First-principles data

GaCuO2 (space group No. 160) by WC → density of states within about 0.2 eV of the Fermi level 0.371 states/eV per atom, mean Fermi velocity 1.751 10⁵ m/s
CrMoRu6 (space group Pmm2) by DFT (PBEsol) → density of states within about 0.2 eV of the Fermi level 1.011 states/eV per atom
Hf2BO (space group No. 166) by DFT-LDA → density of states within about 0.2 eV of the Fermi level 0.297 states/eV per atom, mean Fermi velocity 6.695 10⁵ m/s
CoNiGeSi (space group Pmc21), -4.5% uniaxial strain along [100] by DFT-LDA → density of states within about 0.2 eV of the Fermi level 0.373 states/eV per atom, energy relative to the unstrained cell 4.726 meV/atom, uniaxial stress, positive in tension -2.692 GPa
CrMoB8 (space group No. 12) by DFT (PBE) → density of states within about 0.2 eV of the Fermi level 0.107 states/eV per atom
WP2 (space group No. 12) by r2SCAN meta-GGA → density of states within about 0.2 eV of the Fermi level 0.240 states/eV per atom
CsCl-type FeCo, at 12 GPa by DFT (PBE) → density of states within about 0.2 eV of the Fermi level 0.676 states/eV per atom, spin polarisation near the Fermi level -59.45 %, largest spin moment on one atom 2.779 μB; vs measured: Fe0.5Co0.5 (B2, Pm-3m) at ambient pressure: ordered moment = 3 μB (for Fe, ordered alloy, approximate value, polarised neutron diffraction)
HfVSSe3 (space group No. 6) by r²SCAN+rVV10 → density of states within about 0.2 eV of the Fermi level 0.330 states/eV per atom, spin polarisation near the Fermi level 65.19 %, largest spin moment on one atom 1.408 μB
ordered Ta0.5Nb0.5W (space group No. 12) by r2SCAN meta-GGA → density of states within about 0.2 eV of the Fermi level 0.677 states/eV per atom, mean Fermi velocity 6.604 10⁵ m/s
WMo (space group Imma), +2.4% uniaxial strain along [010], other dimensions held by WC → density of states within about 0.2 eV of the Fermi level 0.546 states/eV per atom
ordered W0.5Mo0.5N (space group No. 164), +2.4% biaxial strain in the (0001) plane by r2SCAN meta-GGA → density of states within about 0.2 eV of the Fermi level 0.437 states/eV per atom, mean Fermi velocity 7.173 10⁵ m/s
Ru by r2SCAN meta-GGA → density of states within about 0.2 eV of the Fermi level 0.758 states/eV per atom, mean Fermi velocity 7.133 10⁵ m/s
PdRuMn6 (space group No. 187), +1.5% biaxial strain in the (0001) plane by DFT (PBEsol) → density of states within about 0.2 eV of the Fermi level 1.111 states/eV per atom, energy relative to the unstrained cell 8.255 meV/atom, mean in-plane stress, positive in tension 7.277 GPa
TaBiSr2O6 (space group No. 123) by r²SCAN+rVV10 → density of states within about 0.2 eV of the Fermi level 0.088 states/eV per atom
Ru2MnSi (space group No. 225), on the lattice of MnFe2Si by DFT (PBEsol) → density of states within about 0.2 eV of the Fermi level 0.517 states/eV per atom, mean Fermi velocity 3.633 10⁵ m/s, spin polarisation near the Fermi level 75.79 %, largest spin moment on one atom 2.495 μB
Nb2Ta4N3 (space group No. 8) by rSCAN → density of states within about 0.2 eV of the Fermi level 0.345 states/eV per atom
AgYOTe (space group No. 156) by r²SCAN+D3(BJ)-ATM → density of states within about 0.2 eV of the Fermi level 0.197 states/eV per atom, mean Fermi velocity 2.571 10⁵ m/s
NbMo2Si6 (space group C2/m) by DFT (PBE) → density of states within about 0.2 eV of the Fermi level 0.272 states/eV per atom
L12 FePt3 by DFT-LDA (remark: not the ground state) → density of states within about 0.2 eV of the Fermi level 1.259 states/eV per atom, mean Fermi velocity 2.904 10⁵ m/s, spin polarisation near the Fermi level -38.74 %, largest spin moment on one atom 2.968 μB; vs measured: ordered moment = 3.3 μB (for Fe, neutron diffraction)
SnTiS2Se2, 2D form by BLYP → density of states within about 0.2 eV of the Fermi level 0.173 states/eV per atom
FeB-type LaSi by DFT (PBEsol) → density of states within about 0.2 eV of the Fermi level 0.894 states/eV per atom
AgZn3 (space group P-6m2), +1.2% biaxial strain in the (0001) plane by DFT (PBE) (remark: doubtful) → density of states within about 0.2 eV of the Fermi level 0.224 states/eV per atom, mean Fermi velocity 11.77 10⁵ m/s, energy relative to the unstrained cell 1.152 meV/atom, mean in-plane stress, positive in tension 1.402 GPa
hcp Ag (space group P63/mmc) by rev-vdW-DF2 → density of states within about 0.2 eV of the Fermi level 0.287 states/eV per atom, Drude plasma energy (mean over directions) 9.034 eV, Drude plasma energy (in the basal plane) 9.036 eV, Drude plasma energy (along c) 9.031 eV, resistivity times mean free path, ρλ (mean over directions) 8.413 10⁻¹⁶ Ω m², resistivity times mean free path, ρλ (in the basal plane) 8.223 10⁻¹⁶ Ω m²; vs measured: Ag (Fm-3m): plasma energy = 9 eV, plasma energy = 9.1 eV (300 K, infrared Drude fit)
Co2SmGe2 (space group No. 139), -2.4% biaxial strain in the (001) plane by r2SCAN meta-GGA (remark: doubtful: the cells may be in different spin or electronic states, so their differences needn't come from the stated change) → density of states within about 0.2 eV of the Fermi level 1.153 states/eV per atom, spin polarisation near the Fermi level 65.53 %, largest spin moment on one atom 5.297 μB